{"formula": "Ge3C", "sg": "Cm", "xc": "PBE", "cell volume per atom [Å3/atom]": 17.6}
{"formula": "rhombohedral ZrWN2", "sg": "R-3m", "xc": "PBEsol", "cell volume per atom [Å3/atom]": 10.8}
{"formula": "β-Si3N4", "case": "+1% equibiaxial strain in (0001)", "experiment": "unstrained Si3N4 (P63/m): volume 10.39 Å³/atom (150 K, diffraction)", "xc": "PBE", "cell volume per atom [Å3/atom]": 10.8}
{"formula": "ZnCdSi2O6", "sg": "Cm", "case": "-1.5% biaxial strain in the (010) plane", "xc": "PET-OMat-S (machine-learned potential)", "cell volume per atom [Å3/atom]": 9.7}
{"formula": "ZrNbF6", "sg": "Fm-3m", "case": "+3% biaxial strain in the (001) plane", "xc": "PBEsol", "cell volume per atom [Å3/atom]": 18.5}
{"formula": "monoclinic ordered Ge0.5Si0.5O2", "sg": "Pc", "xc": "LDA", "cell volume per atom [Å3/atom]": 14.5}
{"formula": "rhombohedral K4ZnP2", "sg": "R-3m", "case": "+0.5% equibiaxial strain in (0001)", "experiment": "unstrained K4ZnP2 (R-3m): volume 34.53 Å³/atom (diffraction)", "xc": "revPBE", "cell volume per atom [Å3/atom]": 35.9}
{"formula": "Ba2LaTaO6", "sg": "Pmm2", "case": "at 2 GPa", "xc": "PET-OMat-S (machine-learned potential)", "cell volume per atom [Å3/atom]": 18.1}
{"formula": "monoclinic W3Ti2", "sg": "C2/m", "xc": "PBEsol", "cell volume per atom [Å3/atom]": 15.6}
{"formula": "trigonal Cd2PI", "sg": "P3m1", "case": "+2% [11-20] uniaxial strain", "xc": "PBEsol", "cell volume per atom [Å3/atom]": 31.2}
{"formula": "monoclinic CdSnO3", "sg": "C2/m", "case": "+1% equibiaxial strain in (010)", "xc": "PBEsol", "cell volume per atom [Å3/atom]": 14.2}
{"formula": "tetragonal ordered CuIn0.5Ga0.5S2", "sg": "I-4", "xc": "PBE", "cell volume per atom [Å3/atom]": 20.5}
{"formula": "hexagonal GaAl2N3", "sg": "P63mc", "xc": "PBEsol", "cell volume per atom [Å3/atom]": 10.8}
{"formula": "monoclinic ordered Cs0.5Rb0.5GeBr3", "sg": "Pm", "xc": "PBEsol", "cell volume per atom [Å3/atom]": 35.5}
{"formula": "orthorhombic Co3Pt2Cu3Al8", "sg": "Pmm2", "case": "+1.2% equibiaxial strain in (001)", "xc": "SevenNet-0 (machine-learned potential)", "cell volume per atom [Å3/atom]": 13.1}
{"formula": "rhombohedral ordered NaCl0.8Br0.2", "sg": "R-3m", "case": "-2.25% equibiaxial strain in (0001)", "xc": "PBEsol", "cell volume per atom [Å3/atom]": 22.1}
{"formula": "tetragonal ordered Ba0.5Ca0.5TiO3", "sg": "I-42m", "case": "+1.2% equibiaxial strain in (100)", "xc": "PET-MAD-S 1.6 (machine-learned potential)", "cell volume per atom [Å3/atom]": 12.2}
{"formula": "NiFe", "sg": "C2/m", "case": "-1.5% biaxial strain in the (100) plane", "experiment": "unstrained NiFe (P4/mmm): volume 11.49 Å³/atom (diffraction)", "xc": "PET-OMat-S (machine-learned potential)", "cell volume per atom [Å3/atom]": 11.0}
{"formula": "rhombohedral ordered Ga0.5In0.5As0.5Sb0.5", "sg": "R3m", "xc": "PBE", "cell volume per atom [Å3/atom]": 29.8}
{"formula": "trigonal YAl2N3", "sg": "P3m1", "xc": "LDA", "cell volume per atom [Å3/atom]": 12.4}
{"formula": "Al5N4As", "sg": "I-4", "xc": "PBE", "cell volume per atom [Å3/atom]": 12.5}
{"formula": "orthorhombic CoNi3Si8", "sg": "Pmmm", "case": "+2% equibiaxial strain in (001)", "xc": "GFN1-xTB (tight binding)", "cell volume per atom [Å3/atom]": 14.8}
{"formula": "Ni4SiGe3", "sg": "Pm", "case": "-1.6% biaxial strain in the (100) plane", "xc": "PET-OMAD-S (machine-learned potential)", "cell volume per atom [Å3/atom]": 12.6}
{"formula": "hexagonal GeC", "sg": "P63/mmc", "case": "under 2 GPa pressure", "xc": "MACE-MPA-0+D3(BJ) (machine-learned potential)", "cell volume per atom [Å3/atom]": 14.7}
{"formula": "orthorhombic ordered ZrSi0.5Ge0.5O4", "sg": "Pmmm", "case": "-0.5% equibiaxial strain in (010)", "xc": "rigid-ion Morse (force field)", "cell volume per atom [Å3/atom]": 10.9}
{"formula": "ScGa2N3", "sg": "P3m1", "xc": "PET-OMAD-S (machine-learned potential)", "cell volume per atom [Å3/atom]": 12.3}
{"formula": "rhombohedral ordered In0.2Ga0.8P0.4Sb0.6", "sg": "R3m", "case": "-0.75% equibiaxial strain in (0001)", "xc": "PBEsol", "cell volume per atom [Å3/atom]": 25.9}
{"formula": "hexagonal ZnSnN2", "sg": "P-6m2", "case": "+2% [1-100] uniaxial strain", "xc": "PBEsol", "cell volume per atom [Å3/atom]": 12.9}
{"formula": "hexagonal CsScCl3", "sg": "P63/mmc", "experiment": "volume 28.28 Å³/atom (diffraction)", "xc": "PET-OMat-S (machine-learned potential)", "cell volume per atom [Å3/atom]": 30.9}
{"formula": "hexagonal ordered Mo0.5W0.5S2", "sg": "P-6m2", "case": "-1% equibiaxial strain in (0001)", "xc": "LDA", "cell volume per atom [Å3/atom]": 16.7}
{"formula": "monoclinic Ag3Cu2NiSn2", "sg": "Pm", "case": "-0.75% equibiaxial strain in (001)", "xc": "PBE", "cell volume per atom [Å3/atom]": 16.7}
{"formula": "tetragonal SrAl2PbO6", "sg": "P4/mmm", "case": "under 6 GPa pressure", "xc": "PBEsol", "cell volume per atom [Å3/atom]": 10.4}